Calculated properties

Compound & Space group & Case & experiment & Method & Remark & Result \\
\hline
ScPt2In & Cmcm & - & - & LDA & - & ΔHf -0.95 eV atom⁻¹ \\
Zn2PbO4 & Fd-3m & - & - & MS2 & doubtful: it includes the strain energy of another functional's geometry & ΔHf -1.22 eV atom⁻¹ \\
LiBa2CuBi2 & P-6m2 & - & - & r2SCAN & doubtful: the gap is so narrow that the bands may be crossed or inverted & theoretical band gap 0.13 eV \\
Pb3Cd2S3Te2 & R3m & - & - & MACE-MPA-0 (machine-learned potential) & - & ΔHf -0.44 eV atom⁻¹ \\
TiZrSb & I4/mmm & - & - & LDA & - & theoretical band gap 0.00 eV \\
BaRuZnGe2 & I-4m2 & - & - & PBEsol & - & (ρλ)_ab 12.69 10⁻¹⁶ Ω m²; ρ0 × λ (∥ c) 40.24 10⁻¹⁶ Ω m²; VRH Poisson's ratio 0.293; longitudinal wave velocity of the polycrystalline aggregate 3.776 km s⁻¹; transverse acoustic velocity vT in polycrystalline form 2.043 km s⁻¹; Debye temperature from elastic constants 246.5 K \\
Mo3C & Immm & - & - & HSE06 & - & density of states N(E) averaged over approximately EF ± 0.2 eV 0.550 states/eV per atom; mean magnitude of the group velocity on the Fermi surface 5.336 10⁵ m/s \\
Ba4SnSiSe8 & Pm & on the lattice of Ba4SnSiS8 & - & HSE06 & - & theoretical smallest direct gap 2.329 eV \\
MgScCu4 & F-43m & - & - & PBEsol & - & bulk modulus 116 GPa \\
TiGaSi & Cmcm & (001) in-plane biaxial strain of +2.4% & - & r²SCAN+SOC & - & V/N 15.4 Å³/atom \\
potassium dichloroiodate(I) & P63/mmc & - & KICl2 (P21/c): volume = 33.47 Å³/atom (diffraction) & PET-OMAD-S (machine-learned potential) & - & V/N 41.1 Å³/atom \\
1T-platinum(IV) sulfide & - & - & volume = 18.26 Å³/atom (diffraction) & GFN1-xTB (tight binding) & doubtful: it relaxed to a cell whose proportions differ from the given one's by over 8% & V/N 16.2 Å³/atom \\